DFT results

formula	space group	case	theory	remark	result	experiment
MoRu2	Cmcm	-	r2SCAN	-	formation energy per atom 0.0 eV/atom	-
AsCsO3	Pbcm	-	HSE06	-	net magnetic moment μ 0.0 μB per atom	-
CrF4Na2	P2_1/c	-	the RPA on the spins' coupling (on r²SCAN+U's orbitals)	too small to rank the orders	RPA energy difference ΔE = E(AFM) − E(FM) 0.0 meV per magnetic atom	-
spinel S4V2Zn	-	-	r2SCAN	-	formation energy per atom -1.1 eV/atom	-
Ba5Sb4	Cmce	-	diffusion Monte Carlo on cohesion (with LDA's fixed nodes)	-	atomisation energy per atom calculated with diffusion QMC 3.45 eV/atom	-
delafossite cuprous chromite	-	-	r²SCAN+U+rVV10	-	max. atomic moment 2.42 μB; Js 0.00 T; energy gain of the FM state over the most stable alternative spin configuration -10 meV per magnetic atom	ordered moment 2.8 μB (for Cr, give or take 0.2, the largest moment of an elliptical helix, at 5 K, by neutron diffraction, on a single crystal)
Ag3K3Sb2	R-3m	-	r²SCAN+rVV10	-	net magnetic moment μ 0.0 μB per atom	-
SmPtGe2	Immm	(103) surface	r2SCAN	-	E_surf 1.1 J m⁻²	-
vanadium dioxide(B)	C2/m	-	r²SCANh	the magnetic order is undecided	net magnetic moment μ 0.3 μB per atom	-
InNi2Sc6	Immm	-	r2SCAN	-	calculated VBM–CBM gap 0.0 eV	-
LiGe3SbTe5	R3m	-	HSE06	-	calculated min. direct gap 1.17 eV; calculated band gap with SOC 0.72 eV	-
N3TaZr	Pnma	-	r2SCAN	-	crystallographic density Dx 9.83 g cm⁻³; E_compound − E_competing phases 75 meV per atom; cohesive energy per atom 7.05 eV/atom; density of states at the Fermi energy 0.08 per eV per atom	-
AsGaInP	R3m	(01-15) facet	r2SCAN	-	E_surf 0.8 J m⁻²	-
BaO8V3	P2_1/m	-	r²SCAN+DMFT at 600 K, paramagnetic	-	largest unscreened (instantaneous) local moment along one axis within DMFT 1.57 μB; largest long-time local moment (z component, paramagnetic DMFT) 0.95 μB	-
Al4BaSe7	Pc	-	G₀W₀@r²SCAN	-	calculated difference between the direct and fundamental G0W0 band gaps without excitonic effects 0.00 eV	-
CeHf7O16	P1	-	HSE06	-	calculated VBM–CBM gap 3.7 eV	-
CdCsLuTe3	Cmcm	-	a photovoltaic cell's simulation (drift-diffusion, with HSE06's gap and AMSET on r²SCAN's bands)	-	PV cell efficiency (lamp illumination) 9.43 %; fill factor under lamp illumination 76 %; Jsc/Pin under the lamp 126 mA/W; open-circuit photovoltage under lamp light 0.98 V	-
perovskite potassium magnesium fluoride	-	-	r2SCAN	-	net magnetic moment μ 0.0 μB per atom	-
AlC2Nb3	P6_3/mmc	-	the RPA on formation and cohesion (on r²SCAN's orbitals)	-	cohesive energy in the random-phase approximation 7.04 eV/atom; RPA formation energy -0.66 eV/atom	-
SSi3Te2	P-3m1	-	the RPA on the bulk modulus (on r²SCAN's orbitals)	-	bulk modulus in the random-phase approximation 58.4 GPa	-
Rb2TeBr6 (rubidium hexabromotellurate)	I4/m	-	diffusion Monte Carlo on cohesion (with LDA's fixed nodes)	-	atomisation energy per atom calculated with diffusion QMC 2.47 eV/atom	-
MnAsO4 (manganese(III) arsenate)	P2_1/c	-	r²SCAN+U	-	energy by which the lowest altermagnetic ordering is favored over its best non-AM competitor -2.5 meV per magnetic atom	-
Cu2OTi4	Fd-3m	treated as non-magnetic	r2SCAN	-	mean atomic volume 13 Å3/atom	Cu2OTi4 (Fd-3m): volume 13.35 Å³/atom (diffraction)
LiPt7	Fm-3m	(331) surface	r2SCAN	-	E_surf 1.9 J m⁻²	-